DFT results

With r2SCAN, we obtain for tetragonal Ba2 O4 Si1 (space group I4/mmm, tetragonal) (remark: without LO-TO splitting) a top zone-centre optical mode of 697 cm⁻¹. Experimentally, Ba2 O4 Si1 (Pnma) has a highest zone-centre phonon of 910 cm⁻¹ (powder, Raman).